DFT results

formula, symmetry, case, theory, remark, maximum zone-center phonon frequency (no LO-TO splitting) [1/cm], lab value
α-GaF3, -, -, DFT (PBE), without LO-TO splitting, 621, -
tetragonal Al1 O6 Sn2 Ta1, No. 123, -, DFT (PBE), without LO-TO splitting, 719, -
hexagonal B1 N1, No. 194, -, DFT-LDA, without LO-TO splitting, 1419, "highest zone-centre phonon = 1370 cm⁻¹ (hexagonal, Lorentz oscillator parameters from literature infrared data)"
NiAs-type NiTe, No. 194, (0001)-plane biaxial strain: -0.5%, r2SCAN meta-GGA, without LO-TO splitting, 189, -
Fe2CoPd, P4/mmm, -, EAM (force field), without LO-TO splitting, 258, -
orthorhombic Ba1 O6 Sn1 Ti2, No. 38, -, SevenNet-l3i5+D3(BJ) (machine-learned potential), without LO-TO splitting, 641, -
monoclinic Ge2 Ni1 Ru1, No. 4, -, PET-OMat-S (machine-learned potential), without LO-TO splitting, 279, -
rorisite (CaFCl), P4/nmm, -, AM05, without LO-TO splitting, 337, -